Calculated properties

When NbP₃O₁₀ (No. 1) is calculated with DFT (r2SCAN), the mean atomic volume is 15.3 Å3/atom. When CaAgO₂ (No. 67) is calculated with r²SCAN+rVV10, the mean atomic volume is 13.1 Å3/atom. We ran DFT (r2SCAN) on Al₂Re (No. 180) (treated as non-magnetic) and found that its mean atomic volume is 14.3 Å3/atom. When PbNa₂SeBr₂ (No. 139) is calculated with optB86b-vdW, the mean atomic volume is 27.8 Å3/atom. When ZnAs₂O₃Cl₂ (No. 19) is calculated with r²SCAN+D4, the mean atomic volume is 17.7 Å3/atom. When ordered ScMg₁.₅Cd₁.₅ (No. 160) is calculated with DFT-PBEsol, the mean atomic volume is 20.6 Å3/atom. We ran DFT (r2SCAN) on Th2AlBi (Fm-3m) and found that its mean atomic volume is 28.8 Å3/atom. We ran r²SCAN+D4 on Cd₃Se₂Br₂ (No. 26) and found that its mean atomic volume is 31.2 Å3/atom. We ran r²SCAN+D4 on ScOBr (No. 59) and found that its mean atomic volume is 20.4 Å3/atom. As measured, ScOBr (Pmmn) has a volume of 20.36 Å³/atom (293 K, diffraction). When CsYBeTe3 (Cmcm) is calculated with DFT (r2SCAN), the mean atomic volume is 35.8 Å3/atom. We ran DFT (r2SCAN) on Tc₂ReTi (No. 225) and found that its mean atomic volume is 14.6 Å3/atom. We ran r²SCAN+rVV10 on PtCsBr₃ (No. 12) and found that its mean atomic volume is 35.2 Å3/atom. We ran DFT (r2SCAN) on anti-CdI2-type Ti₂O and found that its mean atomic volume is 12.2 Å3/atom. When YB₇O₁₂ (No. 147) is calculated with DFT (r2SCAN), the mean atomic volume is 11.4 Å3/atom. When AgBCl₄ (No. 82) is calculated with DFT-PBEsol, the mean atomic volume is 24.4 Å3/atom. When U₂Cs₂O₇ (No. 12) is calculated with DFT (r2SCAN), the mean atomic volume is 19.9 Å3/atom. When Bi2InPSe3 (R3m) is calculated with rev-vdW-DF2, the mean atomic volume is 28.5 Å3/atom. We ran DFT-PBEsol on CuNiLi₅Si₂ (No. 156) and found that its mean atomic volume is 12.6 Å3/atom. We ran r²SCAN+rVV10 on WTa₂Ti (No. 225) and found that its mean atomic volume is 16.9 Å3/atom. When Co₂SrO₄ (No. 11) is calculated with r²SCAN+U, the mean atomic volume is 11.5 Å3/atom. When Be₂LiB₂ (No. 141) is calculated with DFT-PBEsol, the mean atomic volume is 9.1 Å3/atom. We ran r²SCAN+rVV10 on Hg₅Cu₃Zr (No. 107) and found that its mean atomic volume is 17.6 Å3/atom. We ran DFT (r2SCAN) on Mo₃Hf₃Ge₂As (No. 174) and found that its mean atomic volume is 17.0 Å3/atom. When NiTi₂N (No. 63) is calculated with DFT (r2SCAN), the mean atomic volume is 11.6 Å3/atom. When Y₂CaGe (No. 166) (treated as non-magnetic) is calculated with DFT (r2SCAN), the mean atomic volume is 35.1 Å3/atom. When Hf2NH2 (P-3m1) is calculated with DFT (r2SCAN), the mean atomic volume is 9.7 Å3/atom. When BaNaP (No. 189) is calculated with r²SCAN+rVV10, the mean atomic volume is 28.1 Å3/atom. As measured, BaNaP (P-62m) has a volume of 28.37 Å³/atom (diffraction). When SnMgCs₂Cl₆ (No. 225) is calculated with r²SCAN+rVV10, the mean atomic volume is 29.4 Å3/atom. We ran r²SCAN+rVV10 on NaCdO₂H (No. 63) and found that its mean atomic volume is 11.2 Å3/atom. When Cd₅Hg₆Sr₃Te₂ (No. 166) is calculated with r²SCAN+rVV10, the mean atomic volume is 27.2 Å3/atom. When Al₃Ba₄NaN₆ (No. 229) is calculated with DFT (r2SCAN), the mean atomic volume is 21.3 Å3/atom. When LaRb₅O₄ (No. 59) is calculated with DFT (r2SCAN), the mean atomic volume is 26.4 Å3/atom.